Benchmark for antiperovskite MgCo3C (Pm-3m)

Lattice constant a. Calculations give 3.754 Å with r²SCAN, 3.771 Å with PBE and 3.728 Å with PBEsol. Measurements give 3.802 Å (powder X-ray diffraction).